First-principles data

Compound, Symmetry, Case, Functional, Remark, Result, measured
Tl₂CuAgS₄, "I-42m, No. 121", +3.6% biaxial strain in the (001) plane, SG4, -, "energy relative to the unstrained cell 7.870 meV/atom; mean in-plane stress, positive in tension 1.504 GPa", -
Ag₂BeGeO₄, "I-4, No. 82", -, vdW-DF3-opt2, -, mean electron effective mass 0.28 m_e, -
Sn2TiSe4Te2, C2/m, at 1.5 GPa, r²SCAN+D3(BJ), -, density of states within about 0.2 eV of the Fermi level 0.321 states/eV per atom, -
CdLa₂Si, "Pmmm, No. 47", -, WC, -, density of states within about 0.2 eV of the Fermi level 0.830 states/eV per atom, -
Al₃Au₅, "P4/mmm, No. 123", -, r2SCAN, -, density 13.54 g/cm³; mean distance to the nearest neighbour 2.726 Å; lattice constant a 6.196 Å; lattice constant c 3.405 Å; mean distance from the Au site to its first shell of neighbours 2.957 Å, -
Y2ScGaN4, Pmmm, -, vdW-DF3-opt1, doubtful: it includes the strain energy of another functional's geometry, formation energy -1.44 eV/atom, -
TiHfGe₂O₈, "Pmmm, No. 47", -, HSE06, -, calculated smallest direct gap 2.933 eV, -
Hg2Ge2P3Bi, C2, -, mBEEF, -, volume 25.0 Å³/atom, -
Cu₄Pt₅, "I4/mmm, No. 139", -, r2SCAN, doubtful: two programs disagree under PBEsol, volume 13.8 Å³/atom, -
Pd3MgCu2, P-3m1, on the lattice of Pd3AgCu2, PBEsol, -, "resistivity times mean free path, ρλ (along c) 12.52 10⁻¹⁶ Ω m²", -
MoAu3, R-3m, -, r2SCAN, without LO-TO splitting, highest zone-center phonon frequency 196 cm-1, -
Hg4S3Te, Amm2, -, optB86b-vdW, -, volume 28.6 Å³/atom, -
YScAl2N4, C2/m, -1.2% biaxial strain in the (010) plane, PBEsol, without LO-TO splitting, highest zone-center phonon frequency 678 cm-1, -
orthorhombic tin monosulfide, "Pnma, No. 62", -2% uniaxial strain along [001], r2SCAN, -, lattice constant a 11.45 Å; lattice constant b 3.985 Å; lattice constant c 4.459 Å; density 4.922 g/cm³; mean distance to the nearest neighbour 2.627 Å; shortest distance from S to its first shell of neighbours 2.627 Å, "SnS (Pnma): a = 11.19, b = 3.98, c = 4.33 Å (295 K, synchrotron powder XRD, on the paper's own axes); unstrained SnS (orthorhombic, Pnma): density = 5.08 g/cm³"
Hf3SiC, Cmcm, -, HSE06, -, volume 16.5 Å³/atom, -
Zr3STe3Se2, P1, -, r²SCAN+D3(BJ), -, shear modulus (Hill average) 20.44 GPa; Young's modulus (Hill average) 49.53 GPa; Poisson's ratio (Hill average) 0.211, -